C18H16Cl2N4Pd (space group P-1, no. 2) by r2SCAN+D3(BJ) (remark: doubtful) => me* 8.29 m_0
BaSnF6 (space group Fm-3m, no. 225), +1.6% (111) biaxial strain by B3LYP => computed Eg (direct) 8.247 eV
CuHg2AlTe4 (space group Pmn21, no. 31), under uniaxial strain of -3% in the [100] direction by mBJ => computed energy band gap 0.7 eV
Hf3TiCr2Si4 (space group Amm2), +1% uniaxial strain along [100] by PET-MAD-S 1.6 (machine-learned potential) => total energy per atom referenced to zero strain 0.703 meV atom⁻¹, σ_uniaxial (tensile > 0) 1.550 GPa
CClSb (space group I4mm, no. 107), at 1.5 GPa by HSE06+D3 => elastic constant C44 -3.19 GPa
BaPbAl4Se4Te4 (space group C222, no. 21), at the lattice parameters of BaCaAl4Se4Te4 by DFT (PBEsol) => median optical transition energy 4.216 eV
Ag2Au6InSb (space group C2, no. 5) by HSE06 hybrid DFT => volume per atom 19 Å^3/atom
In3Al2N2P3 (space group R3m, no. 160) by PET-MAD-S 1.6 (machine-learned potential) => lowest optical-branch frequency at the BZ center (negative for an imaginary mode) 42.52 cm⁻¹
PbO (space group Fm-3m), on the lattice of BaO by N12 (remark: doubtful: the gap is so narrow that the bands may be crossed or inverted) => computed Eg (direct) 0.101 eV; vs lab value: unstrained PbO (P4/nmm): smallest direct gap 2.84 eV (300 K, optical absorption)
BaNi4O7 (space group P63/m, no. 176) by r2SCAN+rVV10 => ΔHf -1.4 eV atom⁻¹
LiZrNiIn (space group P4/nmm, no. 129) by optB86b-vdW (remark: doubtful: it includes the strain energy of another functional's geometry) => ΔE relative to the F-43m configuration 194.7 meV atom⁻¹
AgCu5P (space group P4/mmm, no. 123), +2.4% (100) biaxial strain by MACE-MPA-0 (machine-learned potential) => total energy per atom referenced to zero strain 5.012 meV atom⁻¹, ⟨σ∥⟩ (tension positive) 2.191 GPa
YRu (space group P63/mmc, no. 194) by HSE06 hybrid DFT => computed energy band gap 0.0 eV
InHfTi2N4 (space group P2/m), +6.75% shear strain between [001] and [010] by OFR2 => computed energy band gap 0.0 eV
Al5N2P2Sb (space group R3m, no. 160), at the lattice parameters of Ga5N2P2Sb by mBEEF => computed energy band gap 0.0 eV
Cu2CdSnSeTe3 (space group P1, no. 1) by vdW-DF2 (remark: doubtful: it includes the strain energy of another functional's geometry) => ΔE relative to the Cm configuration 1.497 meV atom⁻¹
NbWS2Se2 (space group P-3m1, no. 164) by HLE17 => near-Fermi-level density of states (DOS, window half-width ≈ 0.4 eV) 0.406 states/eV per atom
Mg2ZnBN3 (space group P63/mmc), -0.75% biaxial strain in the (0001) plane by HSE06 hybrid DFT => cell parameter a 3.428 Å, unit-cell edge length c 16.51 Å, mass density 3.299 g cm⁻³, average distance from each atom to its closest neighbor 1.736 Å, shortest Mg–X distance (X in the first shell) 2.097 Å, longest center-to-vertex distance in the Mg coordination polyhedron 2.098 Å
Ta3Nb3In2 (space group I4mm, no. 107) by r2SCAN+SOC => ΔHf -0.1 eV atom⁻¹
Cu2HgSiSeS2Te (space group Cm) by TASK => me* 0.26 m_0
GeH2Br2 (space group C2/m, no. 12), at the lattice parameters of GeH2Cl2 by MS2 (remark: doubtful) => mh* (harmonic average over directions) 1.551 m_0
BiCo2F9 (space group P321) by optB88-vdW => net magnetization 0.6 μB/atom
Mo3WTe8 (space group Imm2), +1.5% biaxial strain in the (010) plane, other dimensions held by MS2 => mh* (harmonic average over directions) 1.331 m_0
CaTiPb2O6 (space group P4mm, no. 99) by DFT (PBEsol) => computed Eg (direct) 1.779 eV